Simulation summary

L12 Pt₃V / DFT-r2SCAN / theoretical bandgap: 0.00 eV
Nb₄P₂O [P6̄m2, hexagonal] / WC / formation enthalpy: -0.98 eV/atom
GaAuTe₂ [P6̄m2, hexagonal] / PBE+D3 (remark: doubtful: it includes the strain energy of another functional's geometry) / formation enthalpy: 0.05 eV/atom
Zr₂Ba₃S₇ [I4/mmm, tetragonal], -0.8% biaxial strain in the (001) plane / DFT-PBE / unit-cell parameter a: 4.984 Å / c lattice constant: 25.85 Å / crystal density: 4.236 g/cm^3 / average nearest-neighbor distance: 2.697 Å / shortest Zr nearest-neighbour distance: 2.494 Å / longest center-to-vertex distance in the Zr coordination polyhedron: 2.596 Å [observed: unstrained Zr2Ba3S7 (I4/mmm): a = 4.998, c = 25.502 Å (295 K)]
BiSb₃Te₆ [R3m, rhombohedral], -2.4% uniaxial strain along [1-100] / PET-MAD-S 1.6+D3(BJ) (machine-learned potential) / V/N: 33.1 Å^3/atom
CoNiSi2 [Pmn21] / DFT-PBE / longest center-to-vertex distance in the Co coordination polyhedron: 2.744 Å
ordered Hf₀.₂₅Ti₀.₇₅O₂ [Cm, monoclinic], +2% biaxial strain in the (100) plane / DFT-PBEsol / longest center-to-vertex distance in the Ti coordination polyhedron: 2.262 Å / out-of-plane strain ε_⊥ for the (100) orientation: -2.448 %
alpha-quartz silica [P3₂21, trigonal], +3% uniaxial strain along [0001], other dimensions held / PW91 / electron effective mass: 0.51 m0 [observed: SiO2 (amorphous): electron mass 0.5 m_e (film, tunnelling effective mass, thermally grown thin oxide, Fowler-Nordheim tunnelling)]
Co₆TiGe₆ [P6/mmm, hexagonal], -2% biaxial strain in the (11-20) plane / DFT-PBE / V/N: 12.8 Å^3/atom
HfZrO4 [P-4m2], at 8 GPa / DFT-PBEsol / unit-cell parameter a: 3.534 Å / c lattice constant: 5.065 Å / crystal density: 8.760 g/cm^3 / average nearest-neighbor distance: 2.065 Å / shortest O nearest-neighbour distance: 2.060 Å / longest center-to-vertex distance in the O coordination polyhedron: 2.071 Å
AlGa₃TlP₅ [R3m, rhombohedral] / DFT-PBEsol / electron effective mass: 0.09 m0
ordered NbAs₀.₂₅P₀.₇₅ [C2, monoclinic], -3% uniaxial strain along [010] / DFT-r2SCAN (remark: doubtful) / density of states within about 0.2 eV of the Fermi energy: 0.104 states/eV per atom
Hg₂ZnSTe₂ [P3m1, trigonal] / MACE-MPA-0 (machine-learned potential) / elastic constant C44: 13.99 GPa / Poisson's ratio (Hill): 0.326 / isotropic aggregate V_P: 2.982 km/s / S-wave velocity of the polycrystalline material: 1.514 km/s / Debye temperature derived from elastic moduli: 160.4 K
Co₂FeWP₂ [Pmc2₁, orthorhombic], -3% biaxial strain in the (001) plane / MACE-MPA-0 (machine-learned potential) / V/N: 11.0 Å^3/atom
Co₆MgGe₃Si₃ [P6̄m2, hexagonal], at 1.5 GPa / optB88-vdW / density of states within about 0.4 eV of the Fermi energy: 0.513 states/eV per atom
V₂Li₄Na₂O₇ [C2, monoclinic] / PBE+U / net magnetization: 0.00 μB/atom
BiCuCs₂I₆ [P4/mmm, tetragonal] / PET-MAD-S 1.6 (machine-learned potential) / Voigt–Reuss–Hill shear modulus: 9.84 GPa / Young's modulus (Voigt–Reuss–Hill average): 25.44 GPa / elastic constant C11: 40.43 GPa / elastic constant C12: 10.63 GPa / elastic constant C13: 12.69 GPa / elastic constant C33: 31.78 GPa
YGa₃In₂N₆ [P3m1, trigonal], -1.5% biaxial strain in the (0001) plane / HSE06@PBE / theoretical E_g (direct): 1.620 eV
ordered Hf₀.₂₅Zr₀.₇₅O₂ [Amm2, orthorhombic], +0.5% biaxial strain in the (010) plane / DFT-PBEsol / electron effective mass: 0.80 m0
Ga₂NSb [P4̄m2, tetragonal] / DFT-PBE / V/N: 19.6 Å^3/atom
SiC (silicon carbide) [P6₃/mmc, hexagonal] / DFT-PBE / V/N: 8.5 Å^3/atom [observed: SiC (27-layer polytype, R3m): volume 10.34 Å³/atom (diffraction)]
Sn₂Ni₄Ca [I4/mcm, tetragonal] / DFT-PBE / formation enthalpy: -0.34 eV/atom
Al₂GaLuO₆ [R3, rhombohedral] / DFT-PBE (remark: doubtful) / hole conductivity effective mass (directional harmonic mean): 3.284 m0
TiSiO₄ (titanium orthosilicate) [P2, monoclinic], -1.5% biaxial strain in the (001) plane, other dimensions held / DFT-PBEsol / theoretical bandgap: 4.02 eV
WTaAs₂ [Pmm2, orthorhombic] / DFT-PBEsol / V/N: 16.4 Å^3/atom
AuPt₂Fe [P4/mmm, tetragonal] / DFT-PBEsol (remark: not the ground state) / net magnetization: 0.99 μB/atom
B2 ScMg, +2% uniaxial strain along [110] / DFT-PBEsol / theoretical bandgap: 0.00 eV
Al₆Cu₆Lu [Immm, orthorhombic] / DFT-PBE / unit-cell parameter a: 5.077 Å / cell parameter along the b axis: 8.575 Å / c lattice constant: 8.709 Å / crystal density: 6.291 g/cm^3 / average nearest-neighbor distance: 2.595 Å / shortest Cu nearest-neighbour distance: 2.526 Å
ordered In₀.₂₅Ga₀.₇₅N [P3m1, trigonal], -1.6% uniaxial strain along [0001] / GFN1-xTB (tight binding) / total energy per atom referenced to zero strain: 1.817 meV/atom / uniaxial stress σ (positive in tension): -2.620 GPa
silicon-III / DFT-PBEsol / unit-cell parameter a: 6.604 Å / crystal density: 2.591 g/cm^3 / average nearest-neighbor distance: 2.342 Å [observed: a = 6.636 Å (powder), density 2.559 g/cm³ (Si-III (gamma), cubic, metastable, after pressure release)]
TaScBa₂O₆ [Pmm2, orthorhombic], +3% uniaxial strain along [100] / DFT-r2SCAN / theoretical bandgap: 1.59 eV [observed: unstrained TaScBa2O6 (Fm-3m): band gap 4.66 eV (powder, diffuse reflectance)]
BiFeCl [Pmn2₁, orthorhombic] / DFT-r2SCAN / density of states within about 0.2 eV of the Fermi energy: 0.591 states/eV per atom / spin polarization near the Fermi level: 4.43 % / maximum atom-resolved spin moment: 2.875 Bohr magnetons